First-principles data

According to Boltzmann equation in the hybrid HSE06, Gd4 O4 Se3 (space group #38) has an off-diagonal share of the lattice thermal conductivity at 300 K in an HSE06 BTE calculation of 5.00 % and a mean phonon Γ/ω (HSE06, 300 K) of 1.6 %.

According to Boltzmann equation in the hybrid HSE06, inverse spinel cadmium stannate (space group #74) has an off-diagonal share of the lattice thermal conductivity at 300 K in an HSE06 BTE calculation of 4.00 %, a highest-to-lowest directional ratio of lattice thermal conductivity κl at 300 K obtained by solving the BTE with HSE06 of 1.32, a HSE06-BTE phonon thermal conductivity at 300 K, minimised over all directions of 8.07 W/m-K, an average phonon linewidth-to-frequency ratio at 300 K from the Boltzmann transport equation with HSE06 of 2.00 %, an average κL at 300 K (HSE06, BTE) of 9.20 W/m-K and a κl,avg (HSE06, T = 300 K, grain size 20 nm) of 3 W/m-K.

At the Boltzmann equation in the hybrid HSE06 level, t-lanthanum vanadate shows an off-diagonal share of the lattice thermal conductivity at 300 K in an HSE06 BTE calculation of 3.73 %, a maximum-to-minimum directional phonon thermal conductivity ratio at 300 K from HSE06 of 1.51, a HSE06 lattice thermal conductivity along the least conductive direction at 300 K of 6.65 W/m-K, a mean phonon Γ/ω (HSE06, 300 K) of 1.7 % and an average κL at 300 K (HSE06, BTE) of 7.78 W/m-K.

At the Boltzmann equation in the hybrid HSE06 level, ScInN2 (space group Pmc21) shows an off-diagonal share of the lattice thermal conductivity at 300 K in an HSE06 BTE calculation of 0.00 %, a highest-to-lowest directional ratio of lattice thermal conductivity κl at 300 K obtained by solving the BTE with HSE06 of 1.51, a HSE06-BTE phonon thermal conductivity at 300 K, minimised over all directions of 39.38 W/m-K, an average phonon linewidth-to-frequency ratio at 300 K from the Boltzmann transport equation with HSE06 of 0.50 % and a HSE06 lattice thermal conductivity κ_lat at 300 K, averaged over x, y and z of 47.8 W/m-K.

At the Boltzmann equation in the hybrid HSE06 level, gadolinium tantalate (space group #13) shows an off-diagonal share of the lattice thermal conductivity at 300 K in an HSE06 BTE calculation of 4.93 % and an average phonon linewidth-to-frequency ratio at 300 K from the Boltzmann transport equation with HSE06 of 1.92 %.

According to Boltzmann equation in the hybrid HSE06, Bi1 Ga1 Mg2 N4 (space group #31) has an off-diagonal share of the lattice thermal conductivity at 300 K in an HSE06 BTE calculation of 0.30 %, a highest-to-lowest directional ratio of lattice thermal conductivity κl at 300 K obtained by solving the BTE with HSE06 of 1.37, a HSE06-BTE phonon thermal conductivity at 300 K, minimised over all directions of 40.95 W/m-K, a mean phonon Γ/ω (HSE06, 300 K) of 0.4 % and a HSE06 lattice thermal conductivity κ_lat at 300 K, averaged over x, y and z of 49.01 W/m-K.

At the Boltzmann equation in the hybrid HSE06 level, SnVO4 (space group Cmmm) shows an off-diagonal share of the lattice thermal conductivity at 300 K in an HSE06 BTE calculation of 2.35 % and a mean phonon Γ/ω (HSE06, 300 K) of 2.2 %.

When LiInSe2 (Pna21) is measured, the thermal conductivity is 4.9 W/(m K) (295 K). At the Boltzmann equation in the hybrid HSE06 level, chalcopyrite lithium indium diselenide shows an off-diagonal share of the lattice thermal conductivity at 300 K in an HSE06 BTE calculation of 1.15 %, a highest-to-lowest directional ratio of lattice thermal conductivity κl at 300 K obtained by solving the BTE with HSE06 of 1.40, a HSE06 lattice thermal conductivity along the least conductive direction at 300 K of 6.52 W/m-K, an average phonon linewidth-to-frequency ratio at 300 K from the Boltzmann transport equation with HSE06 of 1.22 % and an average κL at 300 K (HSE06, BTE) of 7.40 W/m-K.

According to Boltzmann equation in the hybrid HSE06, Ag2 Cd1 Sn1 Te4 (space group #121) has an off-diagonal share of the lattice thermal conductivity at 300 K in an HSE06 BTE calculation of 5.12 %, a highest-to-lowest directional ratio of lattice thermal conductivity κl at 300 K obtained by solving the BTE with HSE06 of 1.24, a HSE06-BTE phonon thermal conductivity at 300 K, minimised over all directions of 1.46 W/m-K, an average phonon linewidth-to-frequency ratio at 300 K from the Boltzmann transport equation with HSE06 of 5.25 % and a HSE06 lattice thermal conductivity κ_lat at 300 K, averaged over x, y and z of 1.7 W/m-K.

At the Boltzmann equation in the hybrid HSE06 level, Ba1 La2 O4 (space group #227) shows an off-diagonal share of the lattice thermal conductivity at 300 K in an HSE06 BTE calculation of 5.91 %, a highest-to-lowest directional ratio of lattice thermal conductivity κl at 300 K obtained by solving the BTE with HSE06 of 1.00, a HSE06 lattice thermal conductivity along the least conductive direction at 300 K of 7.00 W/m-K, an average phonon linewidth-to-frequency ratio at 300 K from the Boltzmann transport equation with HSE06 of 3.02 % and an average κL at 300 K (HSE06, BTE) of 7.00 W/m-K.

At the Boltzmann equation in the hybrid HSE06 level, SrLu2O4 (space group Pnma) shows an off-diagonal share of the lattice thermal conductivity at 300 K in an HSE06 BTE calculation of 7.69 %, a highest-to-lowest directional ratio of lattice thermal conductivity κl at 300 K obtained by solving the BTE with HSE06 of 2.72, a HSE06 lattice thermal conductivity along the least conductive direction at 300 K of 3.36 W/m-K, an average phonon linewidth-to-frequency ratio at 300 K from the Boltzmann transport equation with HSE06 of 2.34 % and an average κL at 300 K (HSE06, BTE) of 5.36 W/m-K.

According to Boltzmann equation in the hybrid HSE06, ilmenite-type zinc metagermanate (space group #148) has an off-diagonal share of the lattice thermal conductivity at 300 K in an HSE06 BTE calculation of 4.32 %, a highest-to-lowest directional ratio of lattice thermal conductivity κl at 300 K obtained by solving the BTE with HSE06 of 1.65, a HSE06-BTE phonon thermal conductivity at 300 K, minimised over all directions of 6.13 W/m-K, an average phonon linewidth-to-frequency ratio at 300 K from the Boltzmann transport equation with HSE06 of 1.85 % and a HSE06 lattice thermal conductivity κ_lat at 300 K, averaged over x, y and z of 8.8 W/m-K.

At the Boltzmann equation in the hybrid HSE06 level, In1 La3 Te2 (space group #71) shows an off-diagonal share of the lattice thermal conductivity at 300 K in an HSE06 BTE calculation of 1.51 % and a mean phonon Γ/ω (HSE06, 300 K) of 0.6 %.

When BP (F-43m) is measured, the thermal conductivity is 490 W/(m K). At the Boltzmann equation in the hybrid HSE06 level, wurtzite boron phosphide (space group #186) shows an off-diagonal share of the lattice thermal conductivity at 300 K in an HSE06 BTE calculation of 0.00 %, a highest-to-lowest directional ratio of lattice thermal conductivity κl at 300 K obtained by solving the BTE with HSE06 of 1.24, a HSE06-BTE phonon thermal conductivity at 300 K, minimised over all directions of 408.07 W/m-K, an average phonon linewidth-to-frequency ratio at 300 K from the Boltzmann transport equation with HSE06 of 0.10 % and a HSE06 lattice thermal conductivity κ_lat at 300 K, averaged over x, y and z of 472.3 W/m-K.

At the Boltzmann equation in the hybrid HSE06 level, Al1 Bi1 Cd1 Te1 (space group #160) shows an off-diagonal share of the lattice thermal conductivity at 300 K in an HSE06 BTE calculation of 0.53 %, a highest-to-lowest directional ratio of lattice thermal conductivity κl at 300 K obtained by solving the BTE with HSE06 of 1.16, a HSE06-BTE phonon thermal conductivity at 300 K, minimised over all directions of 6.62 W/m-K, an average phonon linewidth-to-frequency ratio at 300 K from the Boltzmann transport equation with HSE06 of 1.04 % and a HSE06 lattice thermal conductivity κ_lat at 300 K, averaged over x, y and z of 7.3 W/m-K.

At the Boltzmann equation in the hybrid HSE06 level, Mg4ZnO5 (space group C2/m) shows an off-diagonal share of the lattice thermal conductivity at 300 K in an HSE06 BTE calculation of 5.00 %, a highest-to-lowest directional ratio of lattice thermal conductivity κl at 300 K obtained by solving the BTE with HSE06 of 1.84, a HSE06-BTE phonon thermal conductivity at 300 K, minimised over all directions of 10.96 W/m-K, an average phonon linewidth-to-frequency ratio at 300 K from the Boltzmann transport equation with HSE06 of 1.50 % and a HSE06 lattice thermal conductivity κ_lat at 300 K, averaged over x, y and z of 15.59 W/m-K.

At the Boltzmann equation in the hybrid HSE06 level, Sc3GaO6 (space group R-3) shows an off-diagonal share of the lattice thermal conductivity at 300 K in an HSE06 BTE calculation of 6.55 %, a highest-to-lowest directional ratio of lattice thermal conductivity κl at 300 K obtained by solving the BTE with HSE06 of 1.08, a HSE06 lattice thermal conductivity along the least conductive direction at 300 K of 11.68 W/m-K, an average phonon linewidth-to-frequency ratio at 300 K from the Boltzmann transport equation with HSE06 of 1.59 % and an average κL at 300 K (HSE06, BTE) of 12.33 W/m-K.

According to Boltzmann equation in the hybrid HSE06, B4 Mo1 Y1 (space group #55) has an off-diagonal share of the lattice thermal conductivity at 300 K in an HSE06 BTE calculation of 0.57 %, a maximum-to-minimum directional phonon thermal conductivity ratio at 300 K from HSE06 of 1.22, a HSE06 lattice thermal conductivity along the least conductive direction at 300 K of 44.71 W/m-K, a mean phonon Γ/ω (HSE06, 300 K) of 0.4 % and an average κL at 300 K (HSE06, BTE) of 49.35 W/m-K.

At the Boltzmann equation in the hybrid HSE06 level, As2 Ca1 Ni1 O7 (space group #14) shows an off-diagonal share of the lattice thermal conductivity at 300 K in an HSE06 BTE calculation of 27.00 % and a mean phonon Γ/ω (HSE06, 300 K) of 2.6 %.

According to Boltzmann equation in the hybrid HSE06, NiSiO3 (space group C2/c) has an off-diagonal share of the lattice thermal conductivity at 300 K in an HSE06 BTE calculation of 10.33 % and a mean phonon Γ/ω (HSE06, 300 K) of 2.0 %.

According to Boltzmann equation in the hybrid HSE06, ZrTiF6 (space group Fm-3m) has an off-diagonal share of the lattice thermal conductivity at 300 K in an HSE06 BTE calculation of 12.60 % and an average phonon linewidth-to-frequency ratio at 300 K from the Boltzmann transport equation with HSE06 of 4.96 %.

According to Boltzmann equation in the hybrid HSE06, Ag2 Ge1 Mg1 O4 (space group #82) has an off-diagonal share of the lattice thermal conductivity at 300 K in an HSE06 BTE calculation of 29.46 %, a highest-to-lowest directional ratio of lattice thermal conductivity κl at 300 K obtained by solving the BTE with HSE06 of 1.17, a HSE06-BTE phonon thermal conductivity at 300 K, minimised over all directions of 0.94 W/m-K, an average phonon linewidth-to-frequency ratio at 300 K from the Boltzmann transport equation with HSE06 of 6.84 % and a HSE06 lattice thermal conductivity κ_lat at 300 K, averaged over x, y and z of 1 W/m-K.

According to Boltzmann equation in the hybrid HSE06, Ga2 O8 V3 (space group #15) has an off-diagonal share of the lattice thermal conductivity at 300 K in an HSE06 BTE calculation of 2.12 % and an average phonon linewidth-to-frequency ratio at 300 K from the Boltzmann transport equation with HSE06 of 1.04 %.

At the Boltzmann equation in the hybrid HSE06 level, Ba4MgSi2N6 (space group Fddd) shows an off-diagonal share of the lattice thermal conductivity at 300 K in an HSE06 BTE calculation of 12.06 %, a highest-to-lowest directional ratio of lattice thermal conductivity κl at 300 K obtained by solving the BTE with HSE06 of 3.97, a HSE06-BTE phonon thermal conductivity at 300 K, minimised over all directions of 1.26 W/m-K, an average phonon linewidth-to-frequency ratio at 300 K from the Boltzmann transport equation with HSE06 of 2.55 % and a HSE06 lattice thermal conductivity κ_lat at 300 K, averaged over x, y and z of 2.69 W/m-K.